DFT results

tetragonal WFe6Ir [P4/mmm] by PBEsol+DMFT → largest lasting moment of a d shell in the paramagnet 2.019 μB, largest instantaneous moment of a d shell 2.478 μB
triclinic C14H14Cl2N2OZn [P-1] by HSE06+D3(BJ) (remark: doubtful: the cell isn't fully relaxed) → volume 10.7 Å³ per atom [experimental value: volume = 11.29 Å³/atom (293 K, diffraction)]
BaSrHgGe [F-43m] by LDA → density of states within about 0.2 eV of the Fermi level 0.124 states/eV per atom
tetragonal Fe5CoRh2 [I4/mmm], -1.5% equibiaxial strain in (001) by GGA-PBEsol → volume 12.0 Å³ per atom
B7N5P2 [R3m], +1.5% biaxial strain in the (11-20) plane by SevenNet-0 (machine-learned potential) → energy relative to the unstrained cell 5.474 meV/atom, mean in-plane stress, positive in tension 7.484 GPa
orthorhombic InPbI3 [Cmcm] by MACE-MPA-0 (machine-learned potential) (remark: without LO-TO splitting) → highest zone-center phonon frequency 102 cm⁻¹
rhombohedral Ga3B4N6As [R3m] by GGA-PBEsol → volume 9.3 Å³ per atom
Nb2Co2GaSb [I-42d] by SCAN (remark: doubtful: it includes the strain energy of another functional's geometry) → formation energy -0.48 eV per atom
triclinic ordered Zr0.5Ti0.5Se3 [P-1] by rVV10 → calculated band gap 0.00 eV
cubic AgBC4N4 [P-43m], under 6 GPa by B1WC → calculated smallest direct gap 5.769 eV
tetragonal NaLiRaSnSe4 [I-4], -0.8% equibiaxial strain in (001) by HSE06 → calculated band gap 3.00 eV
hexagonal BaNiS3 [P6_3/mmc] by GGA-PBEsol → lowest optical phonon at the zone centre (negative if imaginary) 30.96 cm⁻¹
orthorhombic ordered LaCd3Si0.5Ge0.5 [Amm2] by HSE06 → density of states within about 0.2 eV of the Fermi level 0.225 states/eV per atom
ScCuTe2 [R-3m] by r²SCAN → elastic constant C33 103.4 GPa, elastic constant C44 6.04 GPa, Poisson's ratio (Hill average) 0.388
Ruddlesden-Popper Sr2TiO4 [I4/mmm], uniaxial ε_[110] = +4.5%, ε⊥ = 0 by PET-OMat-S (machine-learned potential) → energy relative to the unstrained cell 17.88 meV/atom, uniaxial stress, positive in tension 8.707 GPa
monoclinic LiMgSc8Ag2Zn4 [P2/m] by GGA-PBEsol → formation energy -0.24 eV per atom